Simulation summary

Crystal	Space group	Case	Method	Remark	Result	expt.
WMoO₆	P2₁	-	PET-OMAD-S (machine-learned potential)	-	volume 13.7 Å³/atom	-
LaPbAlNbO₆	F-43m	-	MACE-MPA-0 (machine-learned potential)	-	volume 12.4 Å³/atom	-
VW₄C₅	P-6m2	-	MACE-MPA-0 (machine-learned potential)	without LO-TO splitting	top optical phonon 659 cm-1	-
dhcp aluminum	-	at p = 6 GPa	PET-OMAD-S (machine-learned potential)	-	volume 15.2 Å³/atom	Al (Fm-3m) at ambient pressure: volume 16.41 Å³/atom (diffraction)
Y₂PCl₃	P4/mmm	-	DFT (LDA)	doubtful: it includes the strain energy of another functional's geometry	energy of formation -1.95 eV/atom	-
Sc₂GaAlO₆	Cm	ε = +1.5% along [100], all other strain components zero	DFT-PBEsol	-	mean electron mass 0.56 m_e	-
Nb8N5	Cmmm	-	PET-OMat-S (machine-learned potential)	-	volume 13.0 Å³/atom	-
TiZrO₄	R-3m	at p = 10 GPa	PET-OMat-S (machine-learned potential)	-	volume 9.9 Å³/atom	-